First-principles data

## CaMgIn2I6 (space group Pm)
r2SCAN+rVV10 results
remark: without LO-TO splitting
highest-frequency Γ mode without LO–TO splitting: 216 1/cm

## Rb2AuF (space group R-3m)
SevenNet-0+D3(BJ) (machine-learned potential) results
remark: without LO-TO splitting
highest-frequency Γ mode without LO–TO splitting: 149 1/cm

## CaCu3B (space group P4mm)
DFT (r2SCAN) results
remark: without LO-TO splitting
highest-frequency Γ mode without LO–TO splitting: 491 1/cm

## ZrSe2Br2 (space group C2/m), -2.4% (001) biaxial strain
MACE-MPA-0+D3(BJ) (machine-learned potential) results
remark: without LO-TO splitting
highest-frequency Γ mode without LO–TO splitting: 282 1/cm

## Na4BaBi2 (space group R-3m)
DFT (PBEsol) results
remark: without LO-TO splitting
highest-frequency Γ mode without LO–TO splitting: 185 1/cm

## ordered Mg0.4Zn0.6S0.8Se0.2 (space group Imm2)
DFT (PBEsol) results
remark: without LO-TO splitting
highest-frequency Γ mode without LO–TO splitting: 403 1/cm

## Ba4Ir2Pt2C3N (space group Fmmm)
PET-OMat-S (machine-learned potential) results
remark: without LO-TO splitting
highest-frequency Γ mode without LO–TO splitting: 826 1/cm

## Ti4RuCu (space group P4/mmm)
PET-OMat-S (machine-learned potential) results
remark: without LO-TO splitting
highest-frequency Γ mode without LO–TO splitting: 321 1/cm

## ordered Ti3ZnAl0.5In1.5 (space group I4mm)
DFT (PBEsol) results
remark: without LO-TO splitting
highest-frequency Γ mode without LO–TO splitting: 293 1/cm

## ordered Cs0.5K0.5ZnP (space group P-3m1)
DFT (PBEsol) results
remark: without LO-TO splitting
highest-frequency Γ mode without LO–TO splitting: 324 1/cm

## ordered BiClI1.5Br0.5 (space group P1)
HSE06+D3(BJ) results
remark: without LO-TO splitting
highest-frequency Γ mode without LO–TO splitting: 209 1/cm

## Sc2GeTe (space group P63/mmc), +1.2% uniaxial strain along [11-20]
DFT (PBEsol) results
remark: without LO-TO splitting
highest-frequency Γ mode without LO–TO splitting: 262 1/cm

## ordered Mo0.25W0.75 (space group Immm), under biaxial strain of +2% in the (010) plane, other dimensions fixed
DFT (PBEsol) results
remark: without LO-TO splitting
highest-frequency Γ mode without LO–TO splitting: 233 1/cm

## rock-salt gallium monotelluride (space group Fm-3m), -3% strain applied along the [111] axis
optB88-vdW results
remark: without LO-TO splitting
highest-frequency Γ mode without LO–TO splitting: 83 1/cm
measured: unstrained GaTe (monoclinic layered, C2/m): highest zone-centre phonon = 280 cm⁻¹ (300 K, Raman spectroscopy)

## ordered PbS0.5Se0.5 (space group C2/m), -3% (001) biaxial strain
PET-OMAD-S (machine-learned potential) results
remark: without LO-TO splitting
highest-frequency Γ mode without LO–TO splitting: 207 1/cm

## Ga2InN2Sb (space group Cm)
DFT (r2SCAN) results
remark: without LO-TO splitting
highest-frequency Γ mode without LO–TO splitting: 594 1/cm

## Al2InP3 (space group P6322)
GFN1-xTB (tight binding) results
remark: without LO-TO splitting
highest-frequency Γ mode without LO–TO splitting: 302 1/cm

## ordered ZnS0.8Te0.2 (space group P3m1), -2% strain applied along the [1-100] axis
PET-OMAD-S (machine-learned potential) results
remark: without LO-TO splitting
highest-frequency Γ mode without LO–TO splitting: 343 1/cm

## cadmium carbodiimide (space group R-3m), under biaxial strain of +1% in the (0001) plane, other dimensions fixed
DFT (PBEsol) results
remark: without LO-TO splitting
highest-frequency Γ mode without LO–TO splitting: 2002 1/cm

## Mg2Y2ZnAu3 (space group I4mm)
DFT (PBEsol) results
remark: without LO-TO splitting
highest-frequency Γ mode without LO–TO splitting: 238 1/cm

## Ti3AlC (space group Pm-3m), +2.25% strain applied along the [110] axis
optB88-vdW results
remark: without LO-TO splitting
highest-frequency Γ mode without LO–TO splitting: 691 1/cm

## LaPt2Ge2 (space group I4/mmm), with the lattice vectors of LaFe2Ge2
DFT (PBEsol) results
remark: without LO-TO splitting
highest-frequency Γ mode without LO–TO splitting: 325 1/cm

## Ga4SnAs2Se (space group I-42m)
DFT (PBEsol) results
remark: without LO-TO splitting
highest-frequency Γ mode without LO–TO splitting: 252 1/cm

## HfZrTiTeSe5 (space group P1)
rVV10 results
remark: without LO-TO splitting
highest-frequency Γ mode without LO–TO splitting: 234 1/cm

## titanium tin carbide (space group R3m)
DFT (r2SCAN) results
remark: without LO-TO splitting
highest-frequency Γ mode without LO–TO splitting: 610 1/cm

## ordered MgSi0.5Ge0.5Bi2 (space group I-4), with the lattice vectors of Mg2SiGeSb4
DFT (r2SCAN) results
remark: without LO-TO splitting
highest-frequency Γ mode without LO–TO splitting: 331 1/cm

## W2IrCo (space group Pmmm)
PET-OMat-S (machine-learned potential) results
remark: without LO-TO splitting
highest-frequency Γ mode without LO–TO splitting: 229 1/cm

## In4Al3Sb3As4 (space group R3m)
PET-OMat-S (machine-learned potential) results
remark: without LO-TO splitting
highest-frequency Γ mode without LO–TO splitting: 343 1/cm

## ordered AlP0.25As0.5Sb0.25 (space group I-42m), +3% strain applied along the [100] axis
PET-OMat-S (machine-learned potential) results
remark: without LO-TO splitting
highest-frequency Γ mode without LO–TO splitting: 388 1/cm

## AgInRuH6 (space group P312), on the lattice of KInRuH6
DFT (PBEsol) results
remark: doubtful: a control may not isolate what it is meant to, or may not be quite as described; without LO-TO splitting
highest-frequency Γ mode without LO–TO splitting: 1739 1/cm

## Ta2VC3 (space group P4/mmm)
PET-OMat-S (machine-learned potential) results
remark: without LO-TO splitting
highest-frequency Γ mode without LO–TO splitting: 747 1/cm

## TaNbCu3Ru3 (space group P4mm), with the lattice vectors of TaNbCu3Al3
DFT (PBEsol) results
remark: without LO-TO splitting
highest-frequency Γ mode without LO–TO splitting: 217 1/cm